Computed values

At the PET-OMat-S (machine-learned potential) level, monoclinic PtNiGeSi (No. 11) shows an atomic volume of 14.7 Å3/atom.

At the PBE+D3(BJ) level, trigonal GaScO3 (No. 156) shows an atomic volume of 11.9 Å3/atom.

At the vdW-DF-C09 level, hexagonal indium monosulfide (No. 194) shows an atomic volume of 26.2 Å3/atom. In the lab, InS (Pnnm) shows a volume of 23.29 Å³/atom (diffraction).

According to rev-vdW-DF2, cubic Li4Mg4AsP3 (No. 215) has an atomic volume of 18.4 Å3/atom.

According to DFT (PBE), trigonal CdZnTe2 (No. 156) has an atomic volume of 32.5 Å3/atom.

At the MACE-MPA-0 (machine-learned potential) level, orthorhombic niobium pentoxide (No. 59) shows an atomic volume of 14.7 Å3/atom. Experimentally, Nb2O5 (C2/c) has a volume of 11.91 Å³/atom (diffraction).

At the DFT (PBE) level, orthorhombic TaNb2CN2 (No. 44) shows an atomic volume of 11.0 Å3/atom.

At the PET-MAD-S 1.6 (machine-learned potential) level, trigonal ScAl3N4 (No. 156) shows an atomic volume of 11.4 Å3/atom.

According to PET-MAD-S 1.6 (machine-learned potential), rhombohedral InAl4P2As3 (No. 160) has an atomic volume of 23.0 Å3/atom.

According to DFT (PBEsol), orthorhombic lithium magnesium nitride (No. 62) has an atomic volume of 10.3 Å3/atom.

At the DFT (PBEsol) level, tetragonal Ti3NbCo8 (No. 115) shows an atomic volume of 11.9 Å3/atom.

At the DFT (PBE) level, rhombohedral Ru2NiCu (No. 166) shows an atomic volume of 12.8 Å3/atom.

According to DFT (PBE), TaNbCN (Cm) has an atomic volume of 11.2 Å3/atom.

According to DFT (PBEsol), cubic MgCuF3 (No. 221) has an atomic volume of 11.4 Å3/atom.

At the DFT (PBEsol) level, monoclinic Na2AgIn3S6 (No. 12) shows an atomic volume of 20.1 Å3/atom.

At the r²SCAN+D3(BJ) level, H4MgCdO4 (C2/m) shows an atomic volume of 8.7 Å3/atom.

At the DFT (PBEsol) level, galena (lead sulfide) (No. 225) shows an atomic volume of 25.7 Å3/atom. As measured, it has a volume of 25.98 Å³/atom (200 K, diffraction).

According to DFT (PBEsol), GaAl2InO6 (R3) has an atomic volume of 9.8 Å3/atom.

At the MACE-MPA-0 (machine-learned potential) level, rhombohedral Sn2GeSi (No. 160) shows an atomic volume of 28.3 Å3/atom.

According to DFT (PBEsol), tetragonal ScTaMnCo (No. 99) has an atomic volume of 14.3 Å3/atom.

At the Stillinger-Weber (force field) level, rhombohedral Hg2SeTe (No. 160) shows an atomic volume of 30.8 Å3/atom.

At the DFT (PBE) level, cubic strontium fluoride (No. 225) shows an atomic volume of 16.7 Å3/atom. When SrF2 (Fm-3m) is measured, the volume is 16.26 Å³/atom (diffraction).

According to DFT (PBEsol), tetragonal Ba2ZrTiO6 (No. 123) has an atomic volume of 13.5 Å3/atom.

According to SevenNet-0 (machine-learned potential), monoclinic TiTaO4 (No. 14) has an atomic volume of 11.5 Å3/atom.